Compound	Space group	System	measured	Method	Remark	Result
Hf₃Ge₂	P4/mbm, #127	nickel-for-hafnium substitution (4-fold site), 1 in 18	-	r²SCAN	-	unit-cell parameter a 7.048 Å; c 3.717 Å; ⟨d⟩ from the doped site to its 4 NNs 2.718 Å; relative change in volume per atom -1.540 %
orthorhombic CoSe2	Pnnm	(010) surface, 8.6 Å film	bulk CoSe2 (Pa-3): band gap 0 eV (a metal, no gap)	HSE06	-	computed E_gap 0.00 eV
SrIrNiZn	R3m	neutral Zn vacancy, 32-atom cell, from the pure elements	-	r²SCAN	-	defect formation energy 1.49 eV
(101) Pt₄V surface	I4/m, #87	9.8 Å film	-	r2SCAN+SOC	-	electronic density of states near the Fermi level (within about 0.2 eV) 1.022 states/eV per atom
Al₃CuNi	P3m1, #156	neutral copper-on-nickel antisite defect, 30-atom cell, from the pure elements	-	PBEsol	-	defect formation energy 1.21 eV
(100) Ni₅Co surface	Cmmm, #65	10.4 Å film	-	HSE06	doubtful: the run may have ended in a false, metastable or unconverged electronic or spin state	electronic density of states near the Fermi level (within about 0.2 eV) 0.242 states/eV per atom; spin polarization P close to the Fermi level 20.95 %; largest local spin magnetic moment μ_spin 2.292 μ_B
(100) Cd₃BeS₄ surface	I4̄2m, #121	5.6 Å film	-	r²SCAN	-	VBM depth below vacuum 5.97 eV
Bi2SO6	C2/c	Te substituting for S, 1 in 4	-	DD-RSH-CAM+SOC	-	computed largest gap near EF 3.908 eV; computed highest occupied to lowest unoccupied eigenvalue gap 3.908 eV
(100) Pb₃S₂Se surface	Immm, #71	4.2 Å film	-	PBEsol	-	electron affinity 3.17 eV
AgGa3As2Se2	P-4m2	In substituting for Ga (next to 2 As and 2 Se), 1 in 12	-	BLYP	doubtful: it includes the strain energy of another functional's geometry	substitutional energy 0.11 eV
Sn₅Ge₅Si₂	Pm, #6	bismuth-for-germanium substitution (next to 1 Ge and 3 Sn), 1 in 10	-	r²SCAN	-	electronic density of states near the Fermi level (within about 0.4 eV) 0.163 states/eV per atom
Au₉Mg₂	P1̄, #2	neutral gold vacancy defect (site 1 of 5), 33-atom cell, Mg-rich	-	r²SCAN	-	defect formation energy 0.26 eV
SnPb₃Te₄	R3̄m, #166	selenium-for-tellurium substitution (next to 3 Pb and 3 Sn), 1 in 16	-	PBEsol	-	computed largest gap near EF 0.265 eV; computed highest occupied to lowest unoccupied eigenvalue gap 0.265 eV
HfLa₂MgO₆	R3̄, #148	-	-	PBEsol	-	enthalpy of formation -3.38 eV/atom
tetragonal WO3	P4/ncc	Mg substituting for W, 1 in 8	-	PBEsol	doubtful: the moment doesn't fit the electron count, so bands are partly filled on this k-mesh	net spin magnetic moment per cell 3.006 μ_B; largest local spin magnetic moment μ_spin 0.877 μ_B
AlB2-type TaB₂	-	cerium-for-tantalum substitution, 25% Ce	-	HSEsol+SOC	-	electronic density of states near the Fermi level (within about 0.4 eV) 0.314 states/eV per atom